Calculated properties

With r²SCAN+rVV10, we obtain for AsF10K2Sb (space group P1) a ρ_calc of 3.53 g/cm^3, a formation energy ΔEcp relative to the most competing phases of 25 meV/atom and a cohesive energy per atom of 3.89 eV/atom.
Calculations on CsSb8Ti6 (space group P6/mmm) with r²SCAN+rVV10 yield a mean atomic volume of 25.9 A^3/atom.
Calculations on MgO6Ta2 (space group P321) with HSE06 yield a calculated direct band gap of 5.15 eV and a calculated Eg (with SOC) of 5.12 eV. Experiment gives MgO6Ta2 (P42/mnm) an optical gap of 4.28 eV (at an unstated temperature, from the absorption edge in transmission, on a single crystal).
Calculations on ordered RuTe1.625S0.375 (space group R3) with r²SCAN+rVV10 yield a bulk modulus B of 130 GPa.
Calculations on Ge4TaTi (space group F222) with r2SCAN yield a magnetic moment per atom of 0.00 Bohr magnetons per atom.
Calculations on AlBNiO4 (space group Pnma) with r²SCAN+U yield a ρ_calc of 4.43 g/cm^3 and a formation energy ΔEcp relative to the most competing phases of -3 meV/atom.
With r2SCAN, we obtain for Bi2NaNb3 (space group P4/mmm) a rigidity modulus of 20 GPa and an elastic modulus (E) of 54 GPa.
Calculations on Rb2CuTaSe4 (space group Fddd) with r²SCAN+rVV10 yield a calculated energy gap of 2.24 eV.
Calculations on the (111) Ge7Ir2Pt surface (space group I4/mmm) with r2SCAN yield a work function φ of 4.52 eV.
With r2SCAN, we obtain for BeCd3S8 (space group R3) a rigidity modulus of 23 GPa and an elastic modulus (E) of 58 GPa.
With r²SCAN+rVV10, we obtain for SrAgTeF (space group P4/nmm) a bulk modulus B of 55 GPa.
Calculations on the (01-12) F6Na3Sc surface (space group R-3) with r²SCAN+rVV10 yield a surface energy of 0.51 J m-2.
Calculations on Li2FeO4 (space group Fd-3m) (start: r²SCAN) with DFT (r²SCAN) yield an Eg (r2SCAN starting point of G0W0) of 1.06 eV.
Calculations on CaLuScZrS6 (space group C2) with r2SCAN yield a static dielectric constant for point-charge screening of 15.8.
Calculations on W2Al (space group P4/nmm) with r2SCAN yield a ρ_calc of 14.11 g/cm^3, a formation energy ΔEcp relative to the most competing phases of 40 meV/atom, a cohesive energy per atom of 6.57 eV/atom and a DOS(EF) of 0.51 per eV per atom.
Calculations on nitrogen at an interstitial site in AlErSc (space group I4/mmm) with r2SCAN (remark: 4f moments left out) yield an E_bind (single N interstitial) of 4.27 eV, a ΔV_rel(N_i) of 0.9 Å3 and a M_tot(host cell + one N atom) − M_tot(host cell) of 0.00 μ_B.